Calculated properties

Calculations on AlIn$_2$N$_3$ (P$\bar{3}$m1) with PBE yield a theoretical band gap of 0.92 eV.

With PBEsol+D3, we obtain for InAlP2 (P3m1) a theoretical band gap of 1.39 eV. Experiment gives In0.5Al0.5P (zincblende random alloy, F-43m) a smallest direct gap of 2.6 eV (film, low-temperature optical absorption).

With LDA, we obtain for AlBPSb (P3m1) a theoretical band gap of 0.71 eV.

With PBEsol, we obtain for zinc-blende CdSe (F-43m) (at 4.5 GPa) a theoretical band gap of 0.62 eV. When CdSe (sphalerite, F-43m) at ambient pressure is measured, the band gap is 1.7 eV (300 K, direct).

With PBE0@PBE, we obtain for rock salt calcium sulfide (biaxially strained by -1.6% in the (111) plane) a theoretical band gap of 4.07 eV. In experiments on unstrained CaS (Fm-3m), the band gap is 4.41 eV.

Calculations on InN (indium nitride) (biaxially strained by +1.5% in the (0001) plane) with r²SCANh yield a theoretical band gap of 0.61 eV. When unstrained InN (P63mc) is measured, the band gap is 0.7 eV (approximate).

With r2SCAN, we obtain for Zr3HfN4 (Cmmm) (on the lattice of Zr3TiN4) a theoretical band gap of 0.00 eV.

With GW (G0W0 from PBE), we obtain for rock-salt NaBr (Fm-3m) (at 6 GPa) a theoretical band gap of 7.23 eV. Experimentally, NaBr (rock-salt, Fm-3m) at ambient pressure has a band gap of 7.5 eV (approximate).